Compound; Space group; System; Functional; Result; experiment
Cu2NiTe3; P21/m; -; r2SCAN+rVV10; "bare Drude plasma energy 3.65 eV; lowest principal unscreened plasma frequency 2.12 eV; lowest plasmon energy ħω_pl 16.89 eV; negative of the ratio of the real to the imaginary part of the permittivity at 633 nm 0.75; solar absorptance αs (opaque) 43 %; visible transmittance T_vis at a film thickness of 10 nm 52 %"; -
BaDy2NiO5; Immm; -; r2SCAN+U; "C11 295 GPa; C12 56.3 GPa; C13 116 GPa; C22 285 GPa; C23 74.1 GPa; C33 258 GPa"; -
Y2NiPtGa4; Amm2; -; r2SCAN; "⟨V_Bader⟩(Y) 15.2 Å³; ⟨V_Bader⟩(Ni) 16.7 Å³; ⟨V_Bader⟩(Pt) 24.2 Å³; ⟨V_Bader⟩(Ga) 17.7 Å³"; -
Co4TaZn3; I4/mmm; -; r2SCAN; "⟨V_Bader⟩(Ta) 13.4 Å³; ⟨V_Bader⟩(Co) 12.6 Å³; ⟨V_Bader⟩(Zn) 11.6 Å³"; -
Ni2RuTi; P4/mmm; -; r2SCAN; "⟨V_Bader⟩(Ti) 8.8 Å³; ⟨V_Bader⟩(Ni) 12.2 Å³; ⟨V_Bader⟩(Ru) 16.2 Å³"; -
YSc2Fe; P4/mmm; -; r2SCAN; density of states at the Fermi level 1.23 per eV per atom; -
α-Si2Sr; -; -; r2SCAN; computed energy band gap 0.00 eV; band gap 0.04 eV (infrared optical conductivity)
Co3NbTi4; Pmmm; -; r2SCAN; "d ln M/d ln V 2.80; incompressibility K 142 GPa"; -
KMg(SO4)2; P-1; -; r2SCAN shifted to the HSE06 gap; "computed onset energy in excess of the band gap Eg 0.06 eV; direct absorption onset at α = 10 μm⁻¹ 0.91 eV; linear absorption coefficient (direct transitions, 589 nm) 0.00 per μm; ideal solar conversion efficiency of a 0.5 micron thick PV cell without phonon-assisted absorption 16.7 %"; -
F6NaOsRb; P312; -; r2SCAN; "Na quadrupolar coupling constant CQ (absolute value) 2.09 MHz; highest nuclear quadrupole resonance frequency of sodium 1.04 MHz; zz component of the F electric-field-gradient tensor in its principal axis system 13.8 ×10²¹ V/m²; electric field gradient asymmetry η at the fluorine nucleus 0.42"; -
IrTi3Zr2; R-3m; -; r2SCAN; "ε1 at 633 nm 1.9; dielectric loss factor ε″ at 633 nm wavelength 28"; -
CNa2NiO7S; P21/m; -; r2SCAN+U; "Ni quadrupolar coupling constant CQ (absolute value) 17.4 MHz; highest nuclear quadrupole resonance frequency of nickel 8.70 MHz; zz component of the C electric-field-gradient tensor in its principal axis system 3.03 ×10²¹ V/m²; electric field gradient asymmetry η at the carbon nucleus 0.31; zz component of the S electric-field-gradient tensor in its principal axis system -1.02 ×10²¹ V/m²; electric field gradient asymmetry η at the sulfur nucleus 0.06"; -
CoO5SrTa; C2/c; -; HSE06; "magnitude of the largest Co magnetic moment within atomic spheres 2.93 Bohr magnetons; magnitude of the largest O magnetic moment within atomic spheres 0.17 Bohr magnetons"; -
BaAcSbTe; R3m; -; r2SCAN+rVV10 shifted to the HSE06 gap; "computed onset energy in excess of the band gap Eg 0.32 eV; direct absorption onset at α = 10 μm⁻¹ 1.69 eV; linear absorption coefficient (direct transitions, 589 nm) 16 per μm; ideal solar conversion efficiency of a 0.5 micron thick PV cell without phonon-assisted absorption 23.2 %"; -
Al7C3Ce4Mo4; P-1; -; r2SCAN; "unscreened plasma frequency 1.67 eV; root-mean-square Fermi velocity 1.61 ×10⁵ m/s; ρ0λ product 32.4 ×10⁻¹⁶ Ω m²; ωp,min 1.59 eV; ωp,max 1.74 eV; ρλ along the most favorable axis 29.7 ×10⁻¹⁶ Ω m²"; -
Nb2RuGa3; P63/mmc; 99Ru Mössbauer spectrum; r2SCAN; "ruthenium isomer shift referenced to metallic ruthenium -0.28 mm/s; eQV_zz(Ru) -0.03 mm/s; zz component of the Ru electric-field-gradient tensor in its principal axis system -0.42 ×10²¹ V/m²; electric field gradient asymmetry η at the ruthenium nucleus 0.00"; -
RaCuCmO2(BO3); P4bm; -; r2SCAN shifted to the HSE06 gap; "long-wavelength index of refraction 2.08; optical dielectric constant 4.33; refractive index at a wavelength of 589 nm 2.18; birefringence Δn at long wavelengths 0.272; optical birefringence at 589 nm 0.381; Vd 12"; -
Al2Cu3; R-3m; -; r2SCAN; cell volume per atom 12.6 A^3/atom; -
EuKO3Pd; C2/m; -; HSE06; computed energy band gap 2.03 eV; -
Ge2In3PdSc3; P-62m; -; r2SCAN; "Pd quadrupolar coupling constant CQ (absolute value) 3.11 MHz; highest nuclear quadrupole resonance frequency of palladium 0.932 MHz; zz component of the In electric-field-gradient tensor in its principal axis system -9.60 ×10²¹ V/m²; electric field gradient asymmetry η at the indium nucleus 0.25; In quadrupolar coupling constant CQ (absolute value) 179 MHz; highest nuclear quadrupole resonance frequency of indium 29.7 MHz"; -
AgP15; P-1; -; r2SCAN+rVV10; "C44 25.3 GPa; C55 16.4 GPa; C66 38.3 GPa; C14 -2.1 GPa; C15 -9.2 GPa; C16 15.5 GPa"; -
CuO24P6Sn2Ti3; P1; -; r2SCAN+U; "C11 95.9 GPa; C12 8.3 GPa; C13 33.8 GPa; C22 96.3 GPa; C23 39.0 GPa; C33 122 GPa"; -
Al3CuPt4Y2; P-4m2; -; r2SCAN; "bare Drude plasma energy 4.19 eV; lowest principal unscreened plasma frequency 3.11 eV; lowest plasmon energy ħω_pl 15.74 eV; negative of the ratio of the real to the imaginary part of the permittivity at 633 nm 0.55; solar absorptance αs (opaque) 37 %; visible transmittance T_vis at a film thickness of 10 nm 33 %"; -
BaGa4; I4/mmm; -; r2SCAN; "ε1 at 633 nm 0.22; dielectric loss factor ε″ at 633 nm wavelength 26"; -
Ga4V5; P63/mcm; -; r2SCAN; "largest spin magnetic moment in an atom-centered sphere 1.36 Bohr magnetons; average spin splitting in the highest 1 eV of occupied states 0.037 eV; avg. spin splitting (CBM to CBM + 1 eV) 0.029 eV; maximum current spin polarization 0.0 %; energy change from the most favourable altermagnetic order to the most favourable competing order -6.1 meV per magnetic atom"; -
InGeO3; C2/c; -; r2SCAN; electron band mass 2.40 m_e; -
GaNi2Tm6; Immm; -; r2SCAN; "ε1 at 633 nm -3.4; dielectric loss factor ε″ at 633 nm wavelength 21"; -
S5SiY6; C2/m; -; r2SCAN; "unscreened plasma frequency 4.76 eV; root-mean-square Fermi velocity 7.24 ×10⁵ m/s; ρ0λ product 16.5 ×10⁻¹⁶ Ω m²; ωp,min 4.57 eV; ωp,max 4.95 eV; ρλ along the most favorable axis 15.6 ×10⁻¹⁶ Ω m²"; -
IrNiPu; Imma; -; r2SCAN; E_form -0.55 eV atom⁻¹; -
La2LiS6U; P21/c; -; r2SCAN; "n-type DOS effective mass 6.2 m_e; conduction-band effective DOS at room temperature 3.9e+20 cm⁻³; energy separation to the next conduction band of the same spin 0.00 eV; m*_DOS,h 23 m_e; VB effective density of states at room temperature 2.8e+21 cm⁻³; ΔE to next VB (same spin) 0.00 eV"; -
Ga4Sc3; I4/mmm; -; r2SCAN; "L* 74; CIELAB a* 3; b* value -3; colour coordinate C* (CIELAB) 4"; -
C18H12Lu2O14; P-1; -; r2SCAN+rVV10; K0 35 GPa; -